First-principles data

ordered Zr0.5Ti0.5Si [Pmn2_1] / LDA / density of electronic states g(E) within roughly 0.2 eV on either side of the Fermi level 0.312 states/eV per atom
Ir2Rh2Cu [Cm], at 5 GPa / r2SCAN (remark: without LO-TO splitting) / highest-frequency Γ mode without LO–TO splitting 232 cm⁻¹
Pb5SnTe6 [C2/m], +2.25% biaxial strain in the (100) plane, other dimensions held / HSE06 / nearest-neighbor distance averaged over all atoms 3.270 angstrom / minimum distance from Te to its nearest neighbors 3.250 angstrom / longest Te–neighbour distance in the first coordination sphere 3.332 angstrom
tetrataenite (NiFe), +1.5% biaxial strain in the (110) plane / vdW-DF2 / magnetization M 1.62 μB/atom [experimental value: unstrained Fe0.5Ni0.5 (alloy, Fm-3m): saturation moment per atom = 1.65 μB (magnetisation)]
BaZnCd3 [I4mm] / PET-OMat-S (machine-learned potential) / elastic stiffness constant C44 15.16 GPa / polycrystalline Poisson's ratio ν (Hill average) 0.366 / longitudinal wave velocity of the polycrystalline aggregate 2.677 km s⁻¹ / transverse elastic wave velocity in the polycrystal 1.230 km s⁻¹ / Debye temperature from elastic constants 136.3 K
BeZn7S5Se3 [P3m1] / r2SCAN+rVV10 / mean atomic volume 19.8 Å³ per atom
Mg3BN3 [P4/mmm], -2% biaxial strain in the (001) plane / r2SCAN (remark: without LO-TO splitting) / highest-frequency Γ mode without LO–TO splitting 1792 cm⁻¹
TaPt2 [Immm], +1.2% shear strain between [100] and [010] / TM / density of electronic states g(E) within roughly 0.2 eV on either side of the Fermi level 0.512 states/eV per atom / mean carrier speed at the Fermi energy 6.159 10⁵ m/s / strain energy Es 1.186 meV/atom / σ_shear 2.033 GPa
Cd4SSe2Te [R3m] / r2SCAN / E_f -0.59 eV atom⁻¹
Zr3CN2 [P-3m1] / HSE06 / density of electronic states g(E) within roughly 0.2 eV on either side of the Fermi level 0.255 states/eV per atom
MgTi5 [P-6m2], at 15 GPa / HSE06 / minimum optical phonon frequency ω_min at the Γ point (imaginary modes negative) 54.63 cm⁻¹
LuTlSSe [P-6m2] / SevenNet-l3i5 (machine-learned potential) / mean atomic volume 27.0 Å³ per atom
ordered Ga1.5Al1.5P2Bi [Pmm2] / r2SCAN / minimum optical phonon frequency ω_min at the Γ point (imaginary modes negative) 36.41 cm⁻¹ / directionally averaged lattice thermal conductivity κL at 300 K 15.27 W/m·K / isotopically pure lattice thermal conductivity κ_pure at 300 K, averaged over x, y and z 15.38 W/m·K
RbK2LaBr6 [R3], -0.5% biaxial strain in the (0001) plane / HSE06 / computed smallest valence-to-conduction band gap at the same k-point 5.803 eV
Ag3Ga [Pm-3m], +0.8% biaxial strain in the (111) plane / r2SCAN / minimum optical phonon frequency ω_min at the Γ point (imaginary modes negative) 80.45 cm⁻¹
CsSrBiBr6 [P312] / PET-OMAD-S (machine-learned potential) / E_f -1.58 eV atom⁻¹
Mg2GaBiO6 [R3], -3% biaxial strain in the (10-10) plane / HSE06 / computed bandgap 3.03 eV
GaB2N2P [I-4m2], -1.5% biaxial strain in the (110) plane, other dimensions held / optB88-vdW / computed bandgap 1.05 eV
SrAgZn [Imm2] / PET-OMAD-S (machine-learned potential) / polycrystalline shear modulus in the Voigt-Reuss-Hill approximation 13.64 GPa / polycrystalline Young's modulus (Hill) 36.90 GPa / polycrystalline Poisson's ratio ν (Hill average) 0.352 / longitudinal wave velocity of the polycrystalline aggregate 3.129 km s⁻¹ / transverse elastic wave velocity in the polycrystal 1.495 km s⁻¹ / Debye temperature from elastic constants 174.4 K
rock salt ZnS / PBEsol / maximum zone-centre phonon frequency ω_max of the modelled cell 271.9 cm⁻¹
ordered Mg0.5Zn0.5O [P3m1], -2% biaxial strain in the (0001) plane / HSE06 / computed smallest valence-to-conduction band gap at the same k-point 3.337 eV [experimental value: Mg0.5Zn0.5O (alloy, P63mc): band gap = 4.5 eV (film)]
AgIrCuAl3 [P2/m] / PBEsol+SOC / density of electronic states g(E) within roughly 0.2 eV on either side of the Fermi level 0.365 states/eV per atom
L12 ZrPt3 [Pm-3m] / EAM (force field) / minimum optical phonon frequency ω_min at the Γ point (imaginary modes negative) 69.75 cm⁻¹
CaHfGa [P4/nmm] / HSE06 / E_f -0.26 eV atom⁻¹
IrNi [P4/mmm] / LDA / density of electronic states g(E) within roughly 0.2 eV on either side of the Fermi level 1.068 states/eV per atom / mean carrier speed at the Fermi energy 4.166 10⁵ m/s
Zr4RuRh [P4/mmm] / r2SCAN+SOC / mean atomic volume 19.1 Å³ per atom
AgTl3P2Se2 [P-4m2] / HSE06 (remark: doubtful: the run may have ended in a false, metastable or unconverged electronic or spin state) / computed bandgap 0.15 eV
ZrSn2C3 [Imm2] / PBEsol / bulk modulus B 137 GPa
BaCa4Cd [P4/mmm], +3% biaxial strain in the (001) plane / AM05 (remark: without LO-TO splitting) / highest-frequency Γ mode without LO–TO splitting 183 cm⁻¹
Cr3Si-type Nb3Si / OFR2 / computed bandgap 0.00 eV [experimental value: band gap = 0 eV (A15, a metal, no gap)]
Ba3SiSe5 [I4/mcm] / r2SCAN / static εr 16.6
BiGaO3 [Cm] / LDA (remark: doubtful: it includes the strain energy of another functional's geometry) / E_f -1.89 eV atom⁻¹